LDA against the same mixture relaxed again predicts that Lu15MgTi7SbO40 (P1) (compare: mixture) has a LDA decomposition energy (compound minus competing-phase mixture) of 80 meV per atom. r2SCAN+rVV10 gives a (001)-oriented tetragonal Ba₂CuScO₃Te surface (P4/nmm) an E_surf of 0.7 J/m2. G0W0@r2SCAN (with r2SCAN's spin-orbit coupling added) predicts that famatinite InGa₃As₄ has a calculated minimum direct band gap (G0W0+SOC) of 1.01 eV and a calculated minimum direct gap minus fundamental gap from G0W0 with spin-orbit coupling of 0.00 eV. G0W0@r2SCAN gives orthorhombic Sr₂WO₅ (Pnma) (start: r²SCAN) a smallest vertical quasi-particle gap at the G₀W₀ level with an r²SCAN reference of 4.99 eV and a r2SCAN-based G0W0 direct–fundamental gap difference of 0.00 eV. Experimentally, Sr2WO5 (Pna21) has a band gap of 4.0 eV (powder, UV-vis diffuse reflectance). DFT-r2SCAN predicts that a (112̄1)-oriented hexagonal NiCu₈Ge₃ surface (P6₃) (NM calculation) has an E_surf of 1.2 J/m2. DFT-r2SCAN predicts that the (0001) surface of Au7Hg (R-3m) has a r2SCAN-calculated hydrogen adsorption energy ΔE_H of 0.15 eV, a r2SCAN-calculated oxygen adsorption energy ΔE_O of 2.21 eV and a r2SCAN adsorption energy of H relative to that of O of -2.06 eV. HSE06 with spin-orbit coupling where it matters, averaged at 300 K, over all directions gives trigonal CaBePH (P3m1) an average effective mass of holes with the HSE06 hybrid functional of 0.46 m_0. PBEsol+U+V (U and V by linear response) predicts that triclinic CrTa₁₆Mo₇O₄₈ (P1̄) (element: Mo) has a fundamental gap from Hubbard-corrected PBEsol (PBEsol+U+V) of 1.15 eV. DFT-r2SCAN gives monoclinic AgCuSe (C2/m) a magnetization M of 0.0 μB per atom. r2SCAN+U+rVV10 gives triclinic NiMo₃F₂₀ (P1̄) a mean atomic volume of 13 Å³ per atom. r2SCAN+U predicts that cubic K₂LaSb₃O₁₀ (P23) has a D_calc of 5.49 g/cm^3 and an energy above the convex hull of competing phases of 33 meV per atom. r2SCANh gives trigonal SrZn₁₅S₁₆ (P3m1) a mean atomic volume of 20 Å³ per atom. DFT-r2SCAN predicts that Ga-jadeite (NaGaSi₂O₆) has a modulus of rigidity (G) of 75 GPa and a Young modulus of 188 GPa. DFT-r2SCAN predicts that tetragonal YRu₂Si₂ (I4/mmm) has a resistivity ρ at 300 K of 15 μΩ cm. DFT-r2SCAN gives cubic Mg₄Rh₇As₆ (Im3̄m) a K_0 of 149 GPa. r2SCAN+U predicts that triclinic Sr₁₆Co₇AuMo₈O₄₈ (P1̄) has a calculated bandgap energy of 0.8 eV.